DFT (PBEsol) predicts that ZnCd₂Se₃ in I2₁2₁2₁ has a cell volume per atom of 23.2 A^3/atom.

DFT (PBEsol) gives TiNbSb in I4mm a C13 of 92.44 GPa, a C33 of 308.1 GPa, a C44 of 80.95 GPa, an unscreened plasma energy averaged over polarisation directions of 3.937 eV, an in-plane Drude plasma frequency of 3.692 eV and a ħω_p,c of 4.386 eV.

r2SCAN meta-GGA gives SrLaAgIn in F-43m a mean density of states in a window of roughly ±0.2 eV centred on EF of 0.705 states/eV per atom and an avg. Fermi velocity vF of 4.234 10⁵ m/s.

DFT-LDA gives Sb₂S₂Se in R-3m (remark: doubtful: it relaxed to a cell whose proportions differ from the given one's by over 8%) a computed band gap of 0.00 eV. Experimentally, Sb2S2Se (alloy, Pnma) has a band gap of 1.42 eV (film, optical transmission).

DFT (PBEsol) predicts that IrGe in Pnma has a cell volume per atom of 15.4 A^3/atom. In experiments on it, the volume is 15.37 Å³/atom (diffraction).

PET-OMAD-S (machine-learned potential) predicts that In₃AsS₃ in Cm (remark: without LO-TO splitting) has a top zone-centre optical mode of 336 cm-1.

r²SCAN+D3(BJ) predicts that TiTe₃ (titanium tritelluride) in P2₁/m (at 2 GPa) has a frequency of the lowest Γ-point optical mode (negative values denote imaginary frequencies) of 38.91 cm-1.

HSEsol predicts that Pb₄CdS₃Se₂ in I4mm has a cell volume per atom of 25.7 A^3/atom.

PET-OMat-S+D3(BJ) (machine-learned potential) predicts that Al3PAsSb in Cm (remark: without LO-TO splitting) has a top zone-centre optical mode of 423 cm-1.

optB88-vdW gives TlSe-type KInS₂ an enthalpy of formation of -1.17 eV per atom.

DFT-LDA predicts that Ti₂VPt in P4/mmm (on the lattice of Hf2VPt) has a mean density of states in a window of roughly ±0.2 eV centred on EF of 1.126 states/eV per atom and an avg. Fermi velocity vF of 3.101 10⁵ m/s.

HSE06 hybrid DFT predicts that YPdCdGe₂ in I-4m2 has a cell volume per atom of 19.4 A^3/atom.

r2SCAN meta-GGA gives HfTi₂V₆Mn₃ in Immm (-3.6% biaxial strain in the (001) plane) a longest Ti–neighbour distance in the first coordination sphere of 3.089 Å and a lattice strain Δd/d0 of the (001) planes of 3.138 %.

r2SCAN meta-GGA predicts that HfHgSe₂ in R-3m has a cell volume per atom of 31.2 A^3/atom.

DFT (PBEsol) predicts that CaSr₄ in R-3m (on the lattice of BaSr4) has a computed band gap of 0.00 eV.

SevenNet-l3i5 (machine-learned potential) predicts that Co₄N (tetracobalt nitride) in Pm-3m (+1.6% biaxial strain in the (001) plane) has a ΔE vs. the undeformed cell of 3.615 meV atom⁻¹ and a half-trace of the in-plane stress tensor (compression negative) of 3.598 GPa.